Computed values

[vdW-DF-cx] CuPdHf4 (P4/mmm): volume = 18.5 Å³/atom
[r2SCAN] CuAgGeSeTe2 (P21): volume = 27.1 Å³/atom
[r2SCAN+rVV10] SnGe3Si6 (Imm2), +1.5% biaxial strain in the (100) plane: volume = 22.5 Å³/atom
[PET-OMat-S (machine-learned potential)] Sc4NiIr3 (I4/mmm): volume = 16.7 Å³/atom
[PBEsol] AlInPAs (P3m1), at 3 gigapascals: volume = 23.2 Å³/atom
[r2SCAN] Cd2Sn2AsP2Sb (C2): volume = 28.4 Å³/atom
[AM05] La2SrS2F4 (I4/mmm), biaxial ε_∥ = +0.5%, (001) plane: volume = 17.8 Å³/atom
[PET-OMAD-S (machine-learned potential)] Ga6InAs5Sb2 (Imm2): volume = 25.1 Å³/atom
[r2SCAN] SnLiRbCl6 (P312), at 4 gigapascals: volume = 25.1 Å³/atom
[PBEsol] Al3ScB8 (P6/mmm): volume = 8.7 Å³/atom
[r2SCAN] BaGa3In (I4mm): volume = 24.5 Å³/atom
[PBEsol] emplectite BiCuS2, at 1.5 gigapascals: volume = 20.7 Å³/atom; vs lab value: BiCuS2 (Pnma) at ambient pressure: volume = 21.85 Å³/atom (diffraction)
[SCAN+rVV10] Al3GaSbAs3 (R3m), -2.4% [1-100] uniaxial strain: volume = 23.8 Å³/atom
[HSE06] In6Hf (Fm-3m): volume = 25.0 Å³/atom
[PBEsol+D3(BJ)] AgSnSb (F-43m), +1.5% uniaxial strain along [001]: volume = 24.5 Å³/atom
[SG4] Ga2TaTi3N2 (P3m1): volume = 12.9 Å³/atom
[PET-MAD-S 1.6 (machine-learned potential)] Mg2Ir3Sb (P-3m1): volume = 15.3 Å³/atom
[PET-OMat-S+D3(BJ) (machine-learned potential)] Bi2S2Se (R-3m): volume = 26.6 Å³/atom
[PBEsol] spinel Ni2GeO4: volume = 9.8 Å³/atom
[vdW-DF3-opt1] Y6BiO12 (R-3): volume = 13.8 Å³/atom
[LDA] Rh2Ta (Cmcm), biaxial ε_∥ = -1.2%, (010) plane: volume = 14.3 Å³/atom
[r2SCAN+rVV10] CrRh2 (P63/mmc), +2% biaxial strain in the (11-20) plane: volume = 13.3 Å³/atom
[SOGGA] AlGa2InAs4 (Pmm2), biaxial ε_∥ = +1.6%, (100) plane: volume = 24.3 Å³/atom
[PET-OMAD-S (machine-learned potential)] BaNa2 (P6_3/mmc): volume = 43.7 Å³/atom; vs lab value: volume = 47.33 Å³/atom (diffraction)